Q: What does DFT-PBE give for ordered GeSe0.5Te0.5 (space group R-3m) (under 1 GPa pressure)?
A: The volume is 24.4 Å³/atom.

Q: What does HSEsol give for AsIn6P5 (space group Cm)?
A: The calculated smallest direct gap is 1.071 eV.

Task: estimate the PBE+rVV10L result for Al2NP (space group P-6m2).
Answer: calculated smallest direct gap 0.576 eV

Q: What does DFT-PBEsol give for B1 HRb (biaxially strained by +1.5% in the (001) plane, cell otherwise fixed)?
A: The mean electron effective mass is 0.46 m_e.

Q: What does DFT-PBE give for GeHfO4 (space group I-4m2)?
A: The mean electron effective mass is 0.52 m_e.

Task: estimate the DFT-PBE result for willemite-II N4Si3 ((111) in-plane biaxial strain of -0.5%).
Answer: volume 9.7 Å³/atom
In the lab, unstrained N4Si3 (P63/m) shows a volume of 10.39 Å³/atom (200 K, diffraction).

Q: What does DFT (r2SCAN) give for Al2GaP4Sc (space group P4/mmm) ((001) in-plane biaxial strain of +2%)?
A: The density of states within about 0.2 eV of the Fermi level is 0.252 states/eV per atom and the mean in-plane stress, positive in tension is 3.667 GPa.

Q: What does PET-MAD-S 1.6 (machine-learned potential) give for LaSc4Al2N7 (space group I4mm)?
A: The formation energy is -1.67 eV/atom.

Task: estimate the DFT-PBEsol result for ordered Hf0.5Ti0.5O2 (space group I-4m2) ((001) in-plane biaxial strain of -1%).
Answer: strain normal to the (001) plane 1.410 %

Task: estimate the DFT-PBEsol result for rock-salt MgO.
Answer: volume 9.4 Å³/atom
Experimentally, it has a volume of 9.34 Å³/atom (diffraction).

Q: What does SevenNet-0+D3(BJ) (machine-learned potential) give for BiSbSe3 (space group P21/m)?
A: The volume is 27.3 Å³/atom.

Task: estimate the PBE+D3(BJ) result for Mo3ReS8 (space group P-6m2) ((0001) in-plane biaxial strain of -1.5%).
Answer: lattice constant a 3.101 Å, lattice constant c 24.23 Å, density 6.013 g/cm³, mean distance to the nearest neighbour 2.393 Å, shortest distance from Re to its first shell of neighbours 2.400 Å and longest distance from Re to its first shell of neighbours 2.400 Å